Simulation summary

Formula, Space group, experimental value, Functional, Remark, Volume [Å³ per atom]
B2 ScIr, Pm-3m, volume = 16.48 Å³/atom (diffraction), revPBE+D3, -, 16
Ni3(BO3)2, Pnnm, volume = 9.07 Å³/atom (diffraction), r2SCAN+D4, -, 9
alpha-PbAlO₄B, -, volume = 11.33 Å³/atom (diffraction), rVV10, -, 12
rock-salt RbH, Fm-3m, volume = 27.50 Å³/atom (diffraction), r2SCANh, -, 27
α-dimagnesium silicate, -, "volume = 10.33 Å³/atom (298 K, diffraction)", revPBE+D3, -, 10
orthorhombic nickel sulphate, Cmcm, volume = 10.68 Å³/atom (diffraction), r2SCAN+U, -, 11
rhombohedral vanadium trichloride, R3̄, volume = 22.62 Å³/atom (diffraction), r2SCAN+rVV10, -, 23
full-Heusler SnHfNi₂, Fm3̄m, volume = 15.19 Å³/atom (diffraction), DFT (PBE), -, 16
c-Zr3N4, I-43d, volume = 10.94 Å³/atom (diffraction), LAK, -, 12
orthorhombic cesium tin triiodide, Pnma, "volume = 43.59 Å³/atom (300 K, diffraction)", r2SCAN0, it relaxed far from the starting structure, 47
orthorhombic mercury(II) sulfate, Pmn2₁, volume = 12.65 Å³/atom (diffraction), "PET-OMat (a learned potential that was trained on PBE), at its own relaxed structure and not DFT's", -, 14
monoclinic Mn₃Sm₂Sb₄S₁₂, C2/m, "volume = 22.05 Å³/atom (293 K, diffraction)", BLYP, -, 27
monoclinic potassium metasilicate, P2₁/c, volume = 16.80 Å³/atom (diffraction), revPBE, it relaxed far from the starting structure, 19
aluminate sodalite WAl₆Ca₄O₁₆, I4̄3m, volume = 14.85 Å³/atom (diffraction), PBE+D3, D3 may have made this false, 15
cubic silicon diphosphide, -, volume = 15.36 Å³/atom (diffraction), vdW-DF2, -, 17
B2 GaRh, -, volume = 13.55 Å³/atom (diffraction), RPBE, -, 14
YAG (Y3Al5O12), Ia-3d, "volume = 10.80 Å³/atom (293 K, diffraction)", rev-vdW-DF2, -, 11
cubic potassium hydride, Fm3̄m, volume = 23.15 Å³/atom (diffraction), RPBE, -, 25
Ni3Sn-type InSc₃, -, volume = 23.13 Å³/atom (diffraction), HSEsol, -, 23
cubic Laves phase Co₂Sc, -, volume = 13.63 Å³/atom (diffraction), DFT (r2SCAN), -, 14
HgF2, Fm-3m, volume = 14.17 Å³/atom (diffraction), DFT (PBE), -, 15
orthorhombic AgTe, Pnma, volume = 25.74 Å³/atom (diffraction), HSE06+D3, -, 24
α-titanium silicocarbide, -, volume = 11.89 Å³/atom (diffraction), HSE06+D3, -, 11
rhombohedral caesium germanium bromide, -, -, revPBE, it relaxed far from the starting structure, 49
C11b CuHf₂, -, volume = 18.64 Å³/atom (diffraction), optB88-vdW, -, 19
RhSb3, Im-3, volume = 24.59 Å³/atom (diffraction), revPBE, -, 26
alpha-GeSe, Pnma, volume = 22.57 Å³/atom (diffraction), r2SCAN+rVV10, -, 24
1T-titanium(IV) telluride, -, volume = 26.76 Å³/atom (diffraction), DFT (PBEsol), -, 25
spinel disodium tungstate, -, "volume = 13.59 Å³/atom (298 K, diffraction)", DFT (r2SCAN), -, 14
Pd2TiIn, Fm-3m, -, "MACE-MPA-0 (a learned potential that was trained on PBE), at its own relaxed structure and not DFT's", -, 17
GdCd4O(BO3)3, Cm, "volume = 12.04 Å³/atom (293 K, diffraction)", DFT (PBEsol), -, 12
cubic zirconium oxide, Fm3̄m, volume = 10.99 Å³/atom (diffraction), optB86b-vdW, -, 11